Computed values

* BeZnCdS2Se in P21: hybrid DFT (HSE06) average volume per atom 20.3 Å³/atom
* MgZrCuZn in F-43m: vdW-DF3-opt1 average volume per atom 16.3 Å³/atom
* ScRhCu2 in I4/mmm: MS2 average volume per atom 13.8 Å³/atom
* Cu2In4SbPTe4 in C222: r²SCAN+SOC average volume per atom 30.3 Å³/atom
* B5Bi2As2Sb in R3m, (0001) in-plane biaxial strain of +1%: DFT (r2SCAN) average volume per atom 17.6 Å³/atom
* MgPdZn2 in I4/mmm: hybrid DFT (HSE06) average volume per atom 15.1 Å³/atom
* TaZrVN3 in P3: DFT (r2SCAN) average volume per atom 11.2 Å³/atom
* cubic ZnSe: DFT (LDA) average volume per atom 21.4 Å³/atom; vs observed: volume 22.76 Å³/atom (diffraction)
* CaO in P63/mmc: optB88-vdW average volume per atom 13.9 Å³/atom; vs observed: CaO (Fm-3m): volume 13.92 Å³/atom (300 K, diffraction)
* Pb3Ge5 in Amm2, (010) in-plane biaxial strain of +2.25%: hybrid DFT (HSE06) average volume per atom 30.2 Å³/atom
* La3AuGa2 in P4/mmm: PET-OMat-S (machine-learned potential) average volume per atom 26.9 Å³/atom
* HfSSe in P3m1, pressure: 1 GPa: rVV10 average volume per atom 23.6 Å³/atom
* γ-InSe in R3m: rev-vdW-DF2 average volume per atom 29.9 Å³/atom
* Mg2ZrIn in P4/mmm: DFT (r2SCAN) average volume per atom 22.2 Å³/atom
* Hg5Se4Te in R3m: DFT (LDA) average volume per atom 29.3 Å³/atom
* YNi6P4 in P-6m2: rVV10 average volume per atom 12.8 Å³/atom
* Ti2CuAg3 in P-6m2: hybrid DFT (HSE06) average volume per atom 16.2 Å³/atom
* TiMo3Se2Te6 in P3m1, uniaxial [1-100] strain of -1%: rVV10 average volume per atom 25.5 Å³/atom
* ZrWCoSi2 in I-4m2, (110) in-plane biaxial strain of +1.5%: SevenNet-l3i5 (machine-learned potential) average volume per atom 15.7 Å³/atom
* stannite Ag2ZnSnS4: vdW-DF3-opt2 average volume per atom 22.8 Å³/atom
* CaLa2Zn in P4/mmm, (100) in-plane biaxial strain of +0.8%: hybrid DFT (HSE06) average volume per atom 34.8 Å³/atom
* K2TeBr3Cl3 in Cm: PBEsol+D3(BJ) average volume per atom 27.8 Å³/atom
* Th3P4 in R-3m: optB86b-vdW (remark: doubtful: it relaxed to a cell whose proportions differ from the given one's by over 8%) average volume per atom 25.4 Å³/atom; vs observed: Th3P4 (I-43d): volume 22.72 Å³/atom (diffraction)
* Al2B2P3Sb in R3m: TM average volume per atom 17.4 Å³/atom